With r2SCAN+D3(BJ), we obtain for ZrMoSe$_4$ [Cm, #8] (lattice fixed to that of TiMoSe$_4$) a calculated energy band gap of 0.0 eV.
With HSE06, we obtain for EuAgTeF [P4/nmm, #129] (uniaxial strain ε = -3% along [110]) a calculated energy band gap of 1.9 eV.
With r2SCAN+D3(BJ), we obtain for C$_6$H$_3$I$_2$NSe$_3$ [P-1, #2] a D$_{calc}$ of 3.529 g/cm³, a mean distance to the closest neighbouring atom of 1.484 angstrom, a lattice parameter a of 7.254 angstrom, a b of 8.120 angstrom, a c of 9.996 angstrom and a mean first-shell distance at the Se site of 1.772 angstrom.
With PBEsol, we obtain for MgGa3 [Pm-3m] an atomic volume of 18 A^3/atom.
With PBEsol, we obtain for Co$_2$O [Pnnm, #58] a bulk modulus B of 192 GPa.
Calculations on B$_2$Br$_3$I$_3$ [Pm, #6] (pressurized to 6 GPa) with DD-RSH-CAM yield a calculated energy band gap of 3.7 eV.
With r2SCAN, we obtain for Ga$_7$P$_2$As$_3$Sb$_2$ [Cm, #8] an atomic volume of 24 A^3/atom.
Calculations on LaPdSn$_2$ [P4/nmm, #129] with PET-OMat-S (machine-learned potential) yield a ΔH$_f$ of -0.7 eV per atom.
Calculations on C$_{10}$H$_8$N$_2$S$_2$ [P2$_1$/c, #14] (pressurized to 1 GPa) with HISS yield a calculated lowest direct bandgap of 4.205 eV and a hole effective mass (harmonic mean over directions) of 1.099 m_0.
Calculations on Cd6MgZnS6Se2 [Fmm2] (+3.6% biaxial strain in the (010) plane) with AK13 yield a hole effective mass (harmonic mean over directions) of 0.712 m_0.
Calculations on CaCdMo$_2$O$_8$ [I-4, #82] with SCAN yield an electron effective mass m* of 1.24 m_0.
With LAK, we obtain for KBa$_2$BiO$_5$ [Immm, #71] (-1% (010) biaxial strain) an atomic volume of 19 A^3/atom.
With r2SCAN, we obtain for Co$_2$PtNi$_3$ [R-3m, #166] an atomic volume of 12 A^3/atom.
Calculations on BaCuPS$_4$ [I-4, #82] (+1.5% (001) biaxial strain) with r2SCAN yield an atomic volume of 26 A^3/atom.
With r2SCAN+D3(BJ), we obtain for RbAlS2 [Immm] (remark: doubtful: it includes the strain energy of another functional's geometry) a ΔH$_f$ of -1.5 eV per atom.
With SOGGA11, we obtain for Rh$_4$CuAl$_5$ [P4/mmm, #123] (+2.4% (001) biaxial strain) (remark: doubtful) an electronic DOS in a window of about ±0.2 eV centered on the Fermi energy of 0.382 states/eV per atom.
With r2SCAN, we obtain for WNi [Pmma] a ΔH$_f$ of 0.1 eV per atom.
Calculations on Ca5Au4Cd [P4/mmm] with HSE06 yield a calculated energy band gap of 0.0 eV.
Calculations on WMo$_2$CrC$_4$ [Pmm2, #25] (Pmm2-ordered, unlike-pair fraction 22%) with r2SCAN yield an atomic volume of 10 A^3/atom.
Calculations on 1T-tin diselenide [P-3m1, #164] with r2SCAN+D3(BJ) yield an atomic volume of 26 A^3/atom. Experimentally, it has a volume of 25.74 Å³/atom (diffraction).
With HSE06, we obtain for ZrSiS$_4$ [I4$_1$/amd, #141] (pressurized to 1 GPa) a lattice parameter a of 8.262 angstrom, a c of 7.315 angstrom, a D$_{calc}$ of 3.293 g/cm³, a mean distance to the closest neighbouring atom of 2.195 angstrom, a minimum first-shell coordination distance d$_{min}$ of S of 2.105 angstrom and a distance from S to its farthest first-shell neighbor of 2.105 angstrom.
Calculations on Pt$_{10}$CuNi [P2/m, #10] with PET-OMat-S (machine-learned potential) yield an atomic volume of 15 A^3/atom.
With PBEsol, we obtain for Co$_2$Fe$_2$Ni$_3$ [Cm, #8] an electronic DOS in a window of about ±0.2 eV centered on the Fermi energy of 1.032 states/eV per atom, a degree of spin polarisation around E$_F$ of -66.70 % and a highest spin moment of any atom of 2.613 μ_B.
Calculations on Pd$_2$Pt$_7$AuAg [Cm, #8] (-0.5% (010) biaxial strain) with WC yield an electronic DOS in a window of about ±0.4 eV centered on the Fermi energy of 1.323 states/eV per atom.